With HSE, we obtain for ordered AgIn0.5Ga0.5 (P4/mmm) (in the unit cell of Mg2InGa) a calculated band gap of 0.00 eV.

In the lab, unstrained Ga2O3 (C2/m) shows a band gap of 4.9 eV (bulk). With HSE, we obtain for β-Ga2O3 (+3% (010) biaxial strain, out-of-plane dimension fixed) a calculated band gap of 3.65 eV.

Experimentally, BiNbO4 (phase not stated) has a band gap of 2.6 eV. With PBE0, we obtain for BiNbO4 (I41/a) a calculated band gap of 4.75 eV.

With vdW-DF-cx, we obtain for Cu2Al3 (P-3m1) a calculated band gap of 0.00 eV.

Calculations on ordered Zr0.5Ti0.5Te2 (C2/m) with r2SCAN+D3(BJ) yield a calculated band gap of 0.00 eV.

Calculations on Y2PtCu (Fm-3m) with HSE yield a calculated band gap of 0.00 eV.

Experiment gives CdS (phase not stated) a band gap of 2.4 eV (bulk macrocrystals). Calculations on CdS (P3121) with HSE (remark: doubtful: the cell's symmetry or starting geometry may have kept it from a lower structure) yield a calculated band gap of 1.61 eV.

Experimentally, La2S3 (phase not stated) has a band gap of 2.8 eV. With GW (G0W0@r2SCAN), we obtain for La2S3 (R-3c) a calculated band gap of 4.22 eV.

Calculations on ZrGe5O3 (P31m) with r²SCAN yield a calculated band gap of 0.00 eV.

Calculations on TiRu3RhAl3 (Amm2) with OFR2 yield a calculated band gap of 0.00 eV.

Calculations on Hf3Zn2In (P4/mmm) (uniaxial ε_[001] = +1%, ε⊥ = 0) with rSCAN yield a calculated band gap of 0.00 eV.

Calculations on ScAuO2 (P63/mmc) (biaxially strained by -1% in the (0001) plane) with HSE yield a calculated band gap of 2.94 eV.

Calculations on WTiSi3C5 (P3m1) with HSE yield a calculated band gap of 0.00 eV.

With HSEsol+SOC, we obtain for V2CSi (Pmn21) (on the lattice of Mo2CSi) a calculated band gap of 0.00 eV.

With HSE12s, we obtain for Cs4TlBr5 (I4) a calculated band gap of 4.79 eV.

When unstrained ZnGeN2 (beta-NaFeO2-type orthorhombic, Pna21) is measured, the band gap is 3.4 eV (powder, UV-vis diffuse reflectance). With optB86b-vdW, we obtain for orthorhombic ZnGeN2 (Pna21) (biaxially strained by +1.5% in the (001) plane) a calculated band gap of 1.83 eV.